{"compound": "Ru5Ni3", "space_group": "Pmm2", "method": "AM05", "DOS near EF (about ±0.2 eV) [states/eV per atom]": 1.210}
{"compound": "Sr2ZrRuO6", "space_group": "I4/m", "system": "uniaxial [100] strain of +3.6%, laterally clamped", "method": "PBEsol", "DOS near EF (about ±0.2 eV) [states/eV per atom]": 0.266, "spin polarization near the Fermi level [%]": -94.37, "highest spin magnetic moment among all atomic sites [μB]": 1.067, "total energy per atom referenced to zero strain [meV per atom]": 12.55, "uniaxial tensile stress (negative in compression) [GPa]": 8.709}
{"compound": "Cs2AuF4", "space_group": "I4/mmm", "system": "(001) biaxial strain, ε = +1.2%", "method": "LDA", "DOS near EF (about ±0.2 eV) [states/eV per atom]": 0.342}
{"compound": "HfZr2Nb2N5", "space_group": "R3m", "system": "at 8 GPa", "method": "r²SCAN", "DOS near EF (about ±0.2 eV) [states/eV per atom]": 0.330}
{"compound": "A15 Nb3Pb", "space_group": "Pm-3n", "method": "PBEsol", "remark": "doubtful: the average over energy may be far from the value at the Fermi level itself, and can even change the other way", "DOS near EF (about ±0.2 eV) [states/eV per atom]": 1.406}
{"compound": "WSe3", "space_group": "P4/nmm", "method": "r2SCAN+rVV10", "remark": "doubtful", "DOS near EF (about ±0.2 eV) [states/eV per atom]": 0.300}
{"compound": "MnFe2", "space_group": "Fmmm", "method": "PBE", "DOS near EF (about ±0.2 eV) [states/eV per atom]": 1.154, "mean Fermi speed [10⁵ m/s]": 3.042, "spin polarization near the Fermi level [%]": 47.90, "highest spin magnetic moment among all atomic sites [μB]": 2.150}
{"compound": "AuCu2Sn", "space_group": "Pmmn", "method": "LDA", "DOS near EF (about ±0.2 eV) [states/eV per atom]": 0.263}
{"compound": "β-V2H", "space_group": "C2/m", "system": "biaxially strained by +3% in the (001) plane, cell otherwise fixed", "method": "PBEsol", "DOS near EF (about ±0.2 eV) [states/eV per atom]": 0.757, "mean Fermi speed [10⁵ m/s]": 3.232}
{"compound": "NbAs", "space_group": "P63/mmc", "method": "LDA", "DOS near EF (about ±0.2 eV) [states/eV per atom]": 0.508, "mean Fermi speed [10⁵ m/s]": 2.650}
{"compound": "TiAl5", "space_group": "C2/m", "method": "PBE", "DOS near EF (about ±0.2 eV) [states/eV per atom]": 0.529}
{"compound": "Ag2CuPb", "space_group": "Pmn21", "method": "PBEsol", "DOS near EF (about ±0.2 eV) [states/eV per atom]": 0.275}
{"compound": "VFe", "space_group": "Pm-3m", "experiment": "shear modulus = 65.6 GPa (ultrasonic pulse-echo)", "method": "PBEsol", "DOS near EF (about ±0.2 eV) [states/eV per atom]": 1.331, "mean Fermi speed [10⁵ m/s]": 2.812, "spin polarization near the Fermi level [%]": 60.84, "Voigt–Reuss–Hill shear modulus [GPa]": 62.61, "Young's modulus (Voigt–Reuss–Hill average) [GPa]": 172.6, "C11 [GPa]": 300.1}
{"compound": "Pt3PdGeSi3", "space_group": "Pm", "system": "(010) biaxial strain, ε = -1.5%", "method": "r²SCAN", "DOS near EF (about ±0.2 eV) [states/eV per atom]": 0.227}
{"compound": "CoPt2Ni", "space_group": "Pmmm", "method": "PBE", "DOS near EF (about ±0.2 eV) [states/eV per atom]": 1.175, "mean Fermi speed [10⁵ m/s]": 3.017, "spin polarization near the Fermi level [%]": -57.36, "highest spin magnetic moment among all atomic sites [μB]": 1.949, "direction-averaged Drude plasma frequency [eV]": 6.213, "bulk resistivity × MFP, directional mean [10⁻¹⁶ Ω m²]": 6.441}
{"compound": "WP", "space_group": "P-6m2", "method": "PBEsol", "DOS near EF (about ±0.2 eV) [states/eV per atom]": 0.379, "mean Fermi speed [10⁵ m/s]": 6.872, "Voigt–Reuss–Hill shear modulus [GPa]": 152.3, "Young's modulus (Voigt–Reuss–Hill average) [GPa]": 382.2, "C11 [GPa]": 394.3, "C12 [GPa]": 145.3}
{"compound": "double perovskite Ba2CoMoO6", "system": "at a pressure of 4.5 GPa", "experiment": "Ba2CoMoO6 (Fm-3m) at ambient pressure: ordered moment = 2 μB (for Co, 4 K, neutron diffraction)", "method": "PBE", "DOS near EF (about ±0.2 eV) [states/eV per atom]": 0.450, "spin polarization near the Fermi level [%]": -99.42, "highest spin magnetic moment among all atomic sites [μB]": 2.603}
{"compound": "MoZrSe4", "system": "2D slab, lattice fixed to that of MoReSe4", "method": "PBE", "DOS near EF (about ±0.2 eV) [states/eV per atom]": 0.658}
{"compound": "L10 FePd", "system": "at a pressure of 1.5 GPa", "experiment": "FePd (P4/mmm) at ambient pressure: ordered moment = 3.01 μB (for Fe, extrapolated from room temperature to 0 K, by neutron diffraction)", "method": "LDA", "DOS near EF (about ±0.2 eV) [states/eV per atom]": 0.627, "mean Fermi speed [10⁵ m/s]": 4.661, "spin polarization near the Fermi level [%]": -52.68, "highest spin magnetic moment among all atomic sites [μB]": 2.745}
{"compound": "Ni3In2Bi2", "space_group": "C2/m", "system": "+4.5% biaxial strain in the (100) plane, other dimensions held", "method": "AM05", "DOS near EF (about ±0.2 eV) [states/eV per atom]": 0.570}
{"compound": "ZrTaSi2", "space_group": "P21/m", "system": "-0.8% uniaxial strain along [001]", "method": "PBEsol", "DOS near EF (about ±0.2 eV) [states/eV per atom]": 0.457, "total energy per atom referenced to zero strain [meV per atom]": 0.620, "uniaxial tensile stress (negative in compression) [GPa]": -1.567}
{"compound": "Ge2Si", "space_group": "Fm-3m", "system": "lattice fixed to that of Ni2Si", "method": "LDA", "DOS near EF (about ±0.2 eV) [states/eV per atom]": 0.341, "mean Fermi speed [10⁵ m/s]": 14.62}
{"compound": "HfSi3C2Ge2", "space_group": "P3m1", "method": "r²SCAN", "DOS near EF (about ±0.2 eV) [states/eV per atom]": 0.280}
{"compound": "Mn5FeSn2", "space_group": "Amm2", "method": "LDA", "DOS near EF (about ±0.2 eV) [states/eV per atom]": 1.116, "spin polarization near the Fermi level [%]": -45.73, "highest spin magnetic moment among all atomic sites [μB]": 2.935}
{"compound": "Ti4CrC5", "space_group": "R-3m", "system": "-1.5% biaxial strain in the (0001) plane, other dimensions held", "method": "LAK", "DOS near EF (about ±0.2 eV) [states/eV per atom]": 0.253, "highest spin magnetic moment among all atomic sites [μB]": 0.000}
{"compound": "PbNbO3", "space_group": "Pm-3m", "method": "r²SCAN", "DOS near EF (about ±0.2 eV) [states/eV per atom]": 0.365}
{"compound": "CoPd", "space_group": "Cmmm", "system": "uniaxial strain ∥ [001]: -1%", "experiment": "unstrained CoPd (phase not stated): ordered moment = 2 μB (for Co, neutron diffraction)", "method": "PBEsol", "DOS near EF (about ±0.2 eV) [states/eV per atom]": 0.990, "spin polarization near the Fermi level [%]": -73.01, "highest spin magnetic moment among all atomic sites [μB]": 1.883, "total energy per atom referenced to zero strain [meV per atom]": 0.542, "uniaxial tensile stress (negative in compression) [GPa]": -1.358}
{"compound": "Li2AgVO4", "space_group": "P-6m2", "system": "lattice fixed to that of Li2AgNbO4", "method": "PBEsol", "DOS near EF (about ±0.2 eV) [states/eV per atom]": 0.223}
{"compound": "ReMoS2Te2", "space_group": "P3m1", "method": "PBEsol", "DOS near EF (about ±0.2 eV) [states/eV per atom]": 0.424}
{"compound": "CGeSi4", "space_group": "P3m1", "method": "RPBE", "remark": "doubtful", "DOS near EF (about ±0.2 eV) [states/eV per atom]": 0.090}
{"compound": "L12 Mg3Sn", "method": "PBEsol", "DOS near EF (about ±0.2 eV) [states/eV per atom]": 0.401, "mean Fermi speed [10⁵ m/s]": 9.510, "Voigt–Reuss–Hill shear modulus [GPa]": 25.70, "Young's modulus (Voigt–Reuss–Hill average) [GPa]": 64.94, "C11 [GPa]": 82.82, "C12 [GPa]": 27.19}
{"compound": "ScZrCo4", "space_group": "F-43m", "method": "PBE", "DOS near EF (about ±0.2 eV) [states/eV per atom]": 1.055}